Calculated properties

| compound | space group | case | functional | remark | computed band gap [eV] | expt. |
|---|---|---|---|---|---|---|
| Y₅PtS₄ | I4/mmm, tetragonal | (100) face, 5.9 Å thick film | HSE06 hybrid DFT | - | 0.00 | - |
| Pb₃Se₂Br₂ | P-1, triclinic | - | evGW@r2SCAN | - | 1.78 | Pb3Se2Br2 (cubic): band gap = 1.48 eV |
| KPrO₂ | R-3m, rhombohedral | (11-20) face, 3.6 Å thick film | HSE06 hybrid DFT | doubtful | 1.64 | - |
| Na₃CrO₄ | I-42m, tetragonal | (100) face, 7.5 Å thick film | PBEsol+DMFT | doubtful: the result may have an error that comes from the set-up or the analysis | 0.00 | - |
| TlF | Pbcm | sheet, 2 layers | GLLB-SC | - | 5.48 | - |
| Mg₅Bi | R32, rhombohedral | (10-10) face, 6.4 Å thick film | r2SCAN meta-GGA | - | 0.00 | - |
| BaO3 | Aea2 | (010) surface, 10.7 Å film | r2SCAN meta-GGA | - | 3.04 | - |
| Ti₂GaN | R3m, rhombohedral | (11-20) face, 4.4 Å thick film | HSE06 hybrid DFT | - | 0.00 | - |
| Cu2SnS3 | Fdd2 | - | HSE06 hybrid DFT | - | 0.53 | - |
| Ag₂CdSiS₄ | I-42m, tetragonal | (100) face, 11.0 Å thick film | r2SCAN meta-GGA | - | 1.41 | bulk Ag2CdSiS4 (Pmn21): band gap = 2.56 eV (powder, diffuse reflectance) |
| BaPd2P4 | I4/mmm | (100) surface, 3.4 Å film | HSE06 hybrid DFT | - | 0.00 | - |
| TiNbMoAl | P4mm, tetragonal | (110) face, 4.6 Å thick film | v2-sregTM | - | 0.00 | - |
| Ru3CoAl4 | I4/mmm | (100) surface, 8.3 Å film | r2SCAN+rVV10 | - | 0.00 | - |
| MgZnSe₂ | Pmc2₁, orthorhombic | (010) face, 7.1 Å thick film | HSEsol | - | 3.27 | - |
| MgZnTe₂ | Pna2₁, orthorhombic | (100) face, 11.4 Å thick film | vdW-DF3-opt2 | - | 1.97 | - |
| YAlSi | I4₁md, tetragonal | - | HSEsol | - | 0.00 | - |
| CaYS₂ | - | film, in (110) orientation,, film thickness ~11 Å, {100}-oriented with respect to the parent cubic axes, Cd in place of the outermost Ca | AM05 | - | 0.00 | - |
| Nb₈Au | I4/mmm, tetragonal | - | r2SCAN+SOC | - | 0.00 | - |
| LaTlInBiSe₄ | P2/m, monoclinic | - | PBEsol0 | - | 1.13 | - |
| BeAg2Cl4 | I-42m | - | M06-SX | doubtful: it relaxed to a cell whose proportions differ from the given one's by over 8% | 4.40 | - |
| CdSnO3 | Pnma | - | r2SCANh | - | 2.39 | band gap = 3.0 eV (powder) |
| Sr₃HfFe₂O₉ | P-3m1, trigonal | - | PBEsol+DMFT | - | 0.00 | - |
| MgSnSb₂ | I-42d, tetragonal | (110) face, 6.9 Å thick film | r2SCAN meta-GGA | - | 0.39 | - |
| Sc₂VAsO₈ | I-4m2, tetragonal | - | M11-L | - | 3.64 | - |
| Nb₂WS₅Se | Cm, monoclinic | - | HSE06+D3(BJ) | - | 0.00 | - |
| RbAgHgSe₂ | C2/m, monoclinic | (010) face, 4.4 Å thick film | HSEsol | - | 2.89 | - |
| MgIrGe | P4/nmm, tetragonal | (100) face, 8.2 Å thick film | TM | - | 0.00 | - |
| Pb₂SeO₄F₂ | C2/c, monoclinic | - | TM | - | 3.54 | - |
| Pd₇In | I4/mmm, tetragonal | (100) face, 5.9 Å thick film | GGA-PBEsol | - | 0.00 | - |
| Ta₂RuPdSn₂ | I-42d, tetragonal | - | HSE06 hybrid DFT | - | 1.13 | - |
| Fe4GaAl5 | P4/mmm | (110) surface, 6.2 Å film | HSE06 hybrid DFT | - | 0.00 | - |
| karrooite (magnesium dititanate) | Cmcm, orthorhombic | - | HSE06 hybrid DFT | - | 4.43 | band gap = 3.4 eV (pseudobrookite) |